## LiMgAlAs2 [P-4m2, No. 115]
r²SCAN+rVV10 results
volume per atom: 20.6 Å^3/atom

## LiCd2FeTe4 [Pm, No. 6]
r²SCAN+rVV10 results
volume per atom: 31.5 Å^3/atom

## Ba2AgO2Cl [P6_3/mmc, No. 194]
r²SCAN+rVV10 results
volume per atom: 25.6 Å^3/atom

## Y2MnFe2Si5 [P4/mnc, No. 128]
PBEsol results
volume per atom: 14.4 Å^3/atom

## Si3H2(NH2)NCl6 [P1, No. 1]
r²SCAN+D4 results
volume per atom: 20.0 Å^3/atom

## Cs2Hg5Cl12 [C2/m]
r²SCAN+rVV10 results
volume per atom: 29.1 Å^3/atom

## Zr3Mn3C [Fd-3m, No. 227]
r2SCAN results
volume per atom: 16.6 Å^3/atom

## Ta [Pm-3n]
r2SCAN results
volume per atom: 18.5 Å^3/atom
lab value: Ta (P-421m): volume 18.41 Å³/atom (diffraction)

## Mn7Cu2Bi8 [P-3m1, No. 164]
r²SCAN+rVV10 results
volume per atom: 22.8 Å^3/atom

## V6ReGe [Pm-3, No. 200]
r2SCAN results
volume per atom: 13.5 Å^3/atom

## Cs2RuH6Te [P-3m1, No. 164]
r2SCAN results
volume per atom: 20.6 Å^3/atom

## MnVO3F3 [R3, No. 146]
r²SCAN+U results
volume per atom: 11.0 Å^3/atom